Calculated properties

[r2SCAN+D3(BJ)] YbOBr in P4/nmm: cell volume per atom = 19.5 Å3/atom; vs experimental value: volume 19.84 Å³/atom (diffraction)
[MACE-MPA-0 (machine-learned potential)] Ag1 Cu1 Ni2 Ti8 in I4/mmm: cell volume per atom = 15.6 Å3/atom
[PET-MAD-S 1.6 (machine-learned potential)] As1 Sn3 Te2 in C2/m: cell volume per atom = 29.4 Å3/atom
[GGA-PBEsol] Co12 Ir1 Nb8 Ru3 in R3̄m: cell volume per atom = 13.0 Å3/atom